In experiments on Ru (P63/mmc), the C33 is 624.2 GPa (hcp), the C44 is 182.2 GPa (single crystal, 295 K, picosecond acoustics) and the C66 is 187.4 GPa (hexagonal, single crystal, 298 K). hcp Ru in P63/mmc was studied in revPBE+D3, where its elastic constant C33 equals 713 GPa, its elastic constant C44 equals 208 GPa and its elastic constant C66 equals 217 GPa.
Experimentally, CuN3 (I41/a) has a band gap of 4.17 eV. CuN3 in I41/a, tetragonal was studied in RPBE, where its calculated energy band gap equals 2.52 eV.
Within BLYP, L12 TaRh3 is found to have a ΔHf of -0.59 eV/atom.
In experiments on CuAlTe2 (I-42d), a = 5.93 Å. Within BLYP, CuAlTe2 in I-42d is found to have a lattice parameter a of 6.220 Å and a lattice parameter c of 12.329 Å.
Measurements on Ba3GeS5 (Pnma) find a band gap of 3.0 eV (orthorhombic, single crystal). Within LDA, Ba3GeS5 in Pnma is found to have a calculated energy band gap of 1.99 eV.
Within vdW-DF-cx, Ag7PbP3S12 in P21/c is found to have a lattice parameter a of 10.712 Å, a cell length b of 9.689 Å, a lattice parameter c of 21.086 Å and a lattice angle β of 118.80 °.
As measured, CuCrO2 (R-3m) has a highest zone-centre phonon of 703 cm⁻¹ (3-layer polytype, powder, Raman). Within MS2, 3R-CuCrO2 (remark: without LO-TO splitting) is found to have a maximum zone-center phonon frequency (no LO-TO splitting) of 705 cm-1.
As measured, LaNi12B6 (Cmc21) has a volume of 10.37 Å³/atom (diffraction). LaNi12B6 in Cmc21, orthorhombic was studied in revPBE, where its cell volume per atom equals 10.6 A^3/atom.
Within BEEF-vdW, 1T-CrTe2 in P-3m1, trigonal is found to have a spin moment at the Cr site of 2.86 μ_B.
In the lab, TiPd3 (P63/mmc) shows a formation enthalpy of -260 kJ/mol, or -0.674 eV per atom. Within r2SCAN, Ni3Ti-type TiPd3 is found to have a ΔHf of -0.65 eV/atom.
α-B6O was studied in PBEsol, where its elastic constant C33 equals 464 GPa, its elastic constant C44 equals 177 GPa and its elastic constant C66 equals 230 GPa.
In the lab, Pb (Fm-3m) shows a volume of 30.32 Å³/atom (diffraction). Within BLYP, Pb in Fm-3m is found to have a cell volume per atom of 34.9 A^3/atom.